Calculated properties

Compound; Space group; System; Theory; Remark; Result; measured
ZnTe; R3m; -; r²SCAN; -; "minimum optical phonon frequency ω_min at the Γ point (imaginary modes negative) 39.88 cm-1; average ε_∞ 7.714; mean long-wavelength refractive index 2.777"; "ZnTe (F-43m): electronic permittivity = 7.3 (optical dielectric constant); ZnTe (zincblende, F-43m): refractive index = 2.7 (300 K)"
tetragonal CHN; I4mm, No. 107; -; r²SCAN+D3(BJ); without LO-TO splitting; maximum zone-center phonon frequency (no LO-TO splitting) 3204 cm-1; -
CaCrMnP2; I-4m2, No. 119; (100) plane strained biaxially by -1.5%; PBEsol; -; net magnetization 0.60 μ_B/atom; -
CaPdRuSi2; I-4m2, No. 119; -; MACE-MPA-0 (machine-learned potential); -; minimum optical phonon frequency ω_min at the Γ point (imaginary modes negative) 135.5 cm-1; -
Hf2TiSe3Te3; P3m1, No. 156; +4.5% [11-20] uniaxial strain, lateral dimensions fixed; rVV10; -; minimum optical phonon frequency ω_min at the Γ point (imaginary modes negative) 15.58 cm-1; -
2H-WSe2; P6_3/mmc, No. 194; +1.5% uniaxial deformation along [11-20]; GFN1-xTB (tight binding); -; volume per atom 19.1 Å3/atom; unstrained WSe2 (P63/mmc): volume = 20.15 Å³/atom (diffraction)
RbK2TlBr4; P2/m, No. 10; (001) plane strained biaxially by +1.2%; PBEsol; -; volume per atom 36.7 Å3/atom; -
In5GaP4Sb2; C222; +0.5% uniaxial strain along [010]; r²SCAN; -; calculated minimum direct energy gap 0.356 eV; -
SrCaAuSb; F-43m, No. 216; -; HSE06; -; "elastic tensor component C44 17.54 GPa; ν_H 0.263; longitudinal wave velocity of the polycrystalline aggregate 3.403 km/s; polycrystalline shear wave velocity 1.930 km/s; θ_D from the mean sound velocity 208.3 K"; -
r-BN; R3m; +2% uniaxial strain along [11-20]; GFN1-xTB (tight binding); -; "ΔE vs. the undeformed cell 8.580 meV per atom; axial stress under uniaxial loading (tensile positive) 14.70 GPa"; -
Si2CGe; Fmm2; -0.8% uniaxial strain along [001]; r²SCAN; -; "cell length a 3.498 Å; unit cell dimension b 8.869 Å; length of lattice vector c 8.400 Å; mass per unit volume 3.589 g/cc; nearest-neighbor distance averaged over all atoms 1.955 Å; shortest Si–X distance (X in the first shell) 1.923 Å"; -
Zr2AgAl; P4/mmm; +1% uniaxial strain along [110]; MS-B86bl; -; "mean Fermi speed 3.596 10⁵ m/s; ΔE vs. the undeformed cell 0.523 meV per atom; axial stress under uniaxial loading (tensile positive) 1.056 GPa"; -
BeO; P63/m; -; B1WC; -; calculated minimum direct energy gap 8.126 eV; BeO (wurtzite, P63mc): band gap = 10.6 eV
Ru2PtNi; P4mm; -; MS1; -; formation enthalpy 0.02 eV atom⁻¹; -
low-pressure Mg3BN3; -; -; HSE06; -; volume per atom 12.4 Å3/atom; volume = 12.46 Å³/atom (diffraction)
Na3Sr3P2Sb; P-62m, No. 189; -; HSE06; doubtful: it includes the strain energy of another functional's geometry; formation enthalpy -0.88 eV atom⁻¹; -
1T-TiTe2; P-3m1; +3% shear strain between [1-100] and [11-20]; LDA+SOC; -; "N(E) within ~0.2 eV of E_F 0.531 states/eV per atom; mean Fermi speed 3.785 10⁵ m/s"; -
CaZn2Al2Se6; P1, No. 1; -; r²SCAN; -; calculated minimum direct energy gap 2.422 eV; -
alpha-quartz SiO2; P3_221, No. 154; -; TPSS; -; volume per atom 13.7 Å3/atom; volume = 12.54 Å³/atom (diffraction)
Be4Si3CN8; C2; -; PBEsol; -; formation enthalpy -1.00 eV atom⁻¹; -
Na2BaSrAs2; P-4m2, No. 115; -; PET-OMAD-S (machine-learned potential); -; minimum optical phonon frequency ω_min at the Γ point (imaginary modes negative) 57.58 cm-1; -
RbKCaPbO4; P2/m, No. 10; -; PBEsol; -; effective mass of electrons 0.33 m_0; -
Ca2La2O2S3; C2/m, No. 12; -; r²SCAN; -; "mass per unit volume 3.828 g/cc; nearest-neighbor distance averaged over all atoms 2.429 Å; cell length a 13.58 Å; unit cell dimension b 4.026 Å; length of lattice vector c 9.870 Å; lattice parameter β (conventional cell) 128.6 degrees"; -
Li3Bi; P6_3/mmc, No. 194; cell parameters taken from Li3Sb; HSE06; -; calculated minimum direct energy gap 1.656 eV; -